With r2SCAN meta-GGA, we obtain for Sb at the Ge position (6-fold site) in PtNi<sub>3</sub>Ge<sub>2</sub>Si<sub>2</sub> [Amm2] (25% Sb-doped) a density of states within about 0.4 eV of the Fermi level of 0.350 states/eV per atom.
In experiments on ZnTe (F-43m), the band gap is 2.25 eV (zinc blende). Calculations on ZnTe (zinc telluride) with HSE06@PBE yield a calculated band gap of 2.44 eV.
In experiments on CdSe (P63mc), the electron affinity is 4.95 eV (approximate value). With DFT (PBEsol), we obtain for a (110)-oriented zinc-blende CdSe surface [F-43m] (slab thickness = 8.8 Å) an electron affinity of 4.48 eV.
With DFT (PBEsol), we obtain for Sr<sub>2</sub>HfTiO<sub>6</sub> (strontium hafnium titanium oxide) [I4/m] a lattice constant a of 5.600 Å, a lattice constant c of 8.042 Å, a density of 6.552 g/cm³, a mean distance to the nearest neighbour of 2.098 Å and a shortest distance between two atoms of 1.959 Å.
With DFT (PBEsol), we obtain for the (0001) face of Mn-Ir compound Mn<sub>3</sub>Ir [P6<sub>3</sub>/mmc] (slab thickness = 8.0 Å) (remark: doubtful) a work function of 5.11 eV.
With r2SCAN meta-GGA, we obtain for a (111) surface slab of Co (thickness ≈ 8 Å) a net moment of 1.79 μB/atom.
Calculations on a (010)-oriented Sb<sub>4</sub>S<sub>3</sub>Te<sub>3</sub> surface [C2/m] (slab thickness = 6.1 Å) with DFT (PBE) yield an ionization energy of 4.70 eV.
Calculations on the (100) surface of In2GaNAs2 [Imm2] (5.9 Å film) with DFT (PBE) yield a surface energy of 0.41 J/m2.
With r2SCAN+rVV10, we obtain for a free-standing 2D crystal of beta-H<sub>2</sub>NiO<sub>2</sub> (2 ML) an ionization energy of 2.90 eV.
With rVV10, we obtain for the (11-20) surface of CuPt-ordered InAlP2 [R3m] (4.0 Å film) (remark: doubtful: it includes the strain energy of another functional's geometry) a surface energy of 0.71 J/m2.
Calculations on Ta<sub>3</sub>C<sub>2</sub>N [R32] with LAK yield a volume of 11.5 Å³/atom.
With DFT (PBE), we obtain for neutral Al on the As site (site 1 of 4) in GaAlAsSb [Pm] (simulation box of 32 atoms) (remark: doubtful: the moment doesn't fit the electron count, so bands are partly filled on this k-mesh) a net spin moment of the cell of 1.549 μB and a largest spin moment on one atom of 0.520 μB.
Calculations on neutral Ga on the vanadium site in Mg<sub>2</sub>GaVP<sub>4</sub> (magnesium gallium vanadium phosphide) [I-4] (32-site supercell, all Δμ = 0 relative to the elemental phases) with DFT-LDA (remark: doubtful: it includes the strain energy of another functional's geometry) yield a defect formation energy of 0.83 eV.
With rVV10, we obtain for a neutral Bi vacancy (site 1 of 2) in GeBi2Te4 [R3m] (28-atom cell, from the pure elements) a defect formation energy of 1.79 eV.
With DFT (PBE), we obtain for a (0001) surface slab of Li-Bi compound Li<sub>3</sub>Bi (thickness of about 8 Å, with substitution of the outermost Li by K) a mean distance to the nearest neighbour of 2.986 Å, a height between the outermost atoms of 8.519 Å and a distance from a replaced site to the nearest atom of the rest of the film of 3.454 Å.
Calculations on a neutral Ba self-interstitial in BaI<sub>2</sub> (barium iodide) [P31m] (Ba-rich case, periodic cell with 27 atoms) with DFT (PBEsol) (remark: doubtful: it includes the strain energy of another functional's geometry) yield a defect formation energy of 0.18 eV.
Calculations on Nb at the Sn position (next to 2 S and 4 Se) in SnSSe [C2/m] (12.5% Nb-doped) with PBE+D3(BJ) yield a lattice constant a of 13.34 Å, a lattice constant b of 3.754 Å, a lattice constant c of 6.469 Å, a mean distance from the doped site to its 6 nearest neighbours of 2.571 Å and a change in volume per atom of -1.388 %.
With PBE+D3(BJ), we obtain for a free-standing 2D crystal of TaSnSe<sub>4</sub> (tantalum tin selenide) [P2/m] (2 ML) a mean distance to the nearest neighbour of 2.611 Å, a height between the outermost atoms of 9.124 Å and a mean spacing of the layers of 5.951 Å.
Calculations on a neutral Si vacancy defect in SiO<sub>2</sub> [P6<sub>3</sub>22] (simulation box of 36 atoms) with r2SCAN meta-GGA yield a net spin moment of the cell of 4 μB and a largest spin moment on one atom of 0.710 μB.
Calculations on the (100) surface of MgPbO2 [P4/nmm] (8.0 Å film) with HSE06@PBE yield an ionization energy of 5.67 eV.
With PBE0@PBE, we obtain for a (11-20)-oriented HfSiC<sub>2</sub> surface [R3m] (slab thickness = 8.2 Å) a calculated smallest direct gap of 2.274 eV.
With PBE+D4, we obtain for a free-standing 2D crystal of 4H-GaSe (1-layer-thick film) (remark: doubtful: it includes the strain energy of another functional's geometry) an energy of formation of -0.49 eV/atom.
With DFT (PBE), we obtain for Pt at the Pd position in L12 PdCu<sub>3</sub> (1 of 8 replaced) a lattice constant a of 3.729 Å, a mean distance from the doped site to its 12 nearest neighbours of 2.637 Å and a change in volume per atom of 0.069 %.
In experiments on bulk CuSbS2 (Pnma), the smallest direct gap is 1.6 eV (300 K, optical absorption). Calculations on a (100)-oriented chalcostibite CuSbS<sub>2</sub> surface (slab thickness = 9.0 Å) with r2SCAN+rVV10 yield a calculated smallest direct gap of 0.746 eV.
Calculations on the (11-20) surface of NiAs-type CrSb [P63/mmc] (4.0 Å film) with DFT-LDA yield a net moment of 1.47 μB/atom.
Calculations on a (11-20)-oriented Zr<sub>2</sub>CN surface [R-3m] (slab thickness = 9.9 Å) with DFT (PBE) yield a calculated band gap of 0.00 eV.
Experiment gives AgO (P21/c) a formation enthalpy of -12 kJ/mol (at 298 K). With DFT (PBEsol), we obtain for tetragonal AgO (remark: doubtful) an energy of formation of -0.14 eV/atom.
Calculations on MgZn<sub>2</sub>Te<sub>3</sub> (magnesium zinc telluride) [Imm2] with HSE06@PBE yield a calculated band gap of 2.37 eV.
With PBE+D4, we obtain for the Li-Ag compound LiAg [I4<sub>1</sub>/amd] a density of states within about 0.2 eV of the Fermi level of 0.323 states/eV per atom and a mean Fermi velocity of 8.855 10⁵ m/s.
Calculations on NiHI [P6<sub>3</sub>/mmc] with DFT (PBEsol) yield a density of states within about 0.2 eV of the Fermi level of 0.482 states/eV per atom.
Calculations on the Zr-Au-Sn compound Zr<sub>5</sub>AuSn<sub>3</sub> [P6<sub>3</sub>/mcm] with DFT (PBE) yield a density of states within about 0.4 eV of the Fermi level of 0.773 states/eV per atom and a highest zone-centre vibration of the computed cell of 229.5 cm⁻¹.
With DFT (PBE), we obtain for LuCoMnSi<sub>2</sub> (lutetium cobalt manganese silicide) [I-4m2] a density of states within about 0.4 eV of the Fermi level of 0.762 states/eV per atom, a spin polarisation near the Fermi level of -39.58 % and a largest spin moment on one atom of 1.734 μB.